DFT results

LaIrSi3 (space group I4mm), -0.75% biaxial strain in the (110) plane | DFT-r2SCAN (remark: without LO-TO splitting) | highest zone-center phonon frequency 388 cm⁻¹
hexagonal ordered Ta₀.₅Nb₀.₅P (space group P6̄m2) | PET-OMat-S (machine-learned potential) (remark: without LO-TO splitting) | highest zone-center phonon frequency 407 cm⁻¹
Na3VO4 (space group I-42m), +2.4% biaxial strain in the (001) plane | DFT-r2SCAN (remark: without LO-TO splitting) | highest zone-center phonon frequency 832 cm⁻¹
tetragonal PbTi₂HfO₆ (space group P4/mmm) | SevenNet-0 (machine-learned potential) (remark: without LO-TO splitting) | highest zone-center phonon frequency 761 cm⁻¹
rhombohedral BaPbO₂ (space group R3̄m) | DFT-PBEsol (remark: without LO-TO splitting) | highest zone-center phonon frequency 496 cm⁻¹
tetragonal NbP (space group I4₁md) | DFT-PBEsol (remark: without LO-TO splitting) | highest zone-center phonon frequency 390 cm⁻¹ [measured: highest zone-centre phonon 391 cm⁻¹ (single crystal, Raman at room temperature)]
tetragonal ordered NaTa₀.₅Nb₀.₅O₃ (space group P4/mmm) | DFT (LDA) (remark: without LO-TO splitting) | highest zone-center phonon frequency 907 cm⁻¹
Ga8As7P (space group P3m1) | GFN1-xTB (tight binding) (remark: without LO-TO splitting) | highest zone-center phonon frequency 315 cm⁻¹
In3Al3PSb5 (space group Pm) | PET-OMAD-S (machine-learned potential) (remark: without LO-TO splitting) | highest zone-center phonon frequency 385 cm⁻¹
cubic SrSnO₃ | CHGNet 0.3.0 (machine-learned potential) (remark: without LO-TO splitting) | highest zone-center phonon frequency 595 cm⁻¹
CuAu-I ordered InGaAs2 (space group P-4m2) | PBE+D3(BJ) (remark: without LO-TO splitting) | highest zone-center phonon frequency 243 cm⁻¹
Cs2SnBr6 (space group Fm-3m), on the lattice of Cs2SnI6 | PET-OMat-S (machine-learned potential) (remark: without LO-TO splitting) | highest zone-center phonon frequency 191 cm⁻¹
cubic ordered Sn₀.₅Si₀.₅O₂ (space group F4̄3m) | MACE-MPA-0 (machine-learned potential) (remark: without LO-TO splitting) | highest zone-center phonon frequency 1032 cm⁻¹
rock-salt CdSe, ε_[111] = +3.6%, uniaxial | DFT-PBEsol (remark: without LO-TO splitting) | highest zone-center phonon frequency 105 cm⁻¹ [measured: unstrained CdSe (phase not stated): zone-centre TO phonon 169 cm⁻¹ (mode labelled Gamma15)]
orthorhombic Hg₂MgSTe₂ (space group Imm2), ε_[100] = +1%, uniaxial | MACE-MPA-0 (machine-learned potential) (remark: without LO-TO splitting) | highest zone-center phonon frequency 264 cm⁻¹
ZrPdSn (space group F-43m), -1.5% biaxial strain in the (111) plane | DFT-PBE (remark: without LO-TO splitting) | highest zone-center phonon frequency 199 cm⁻¹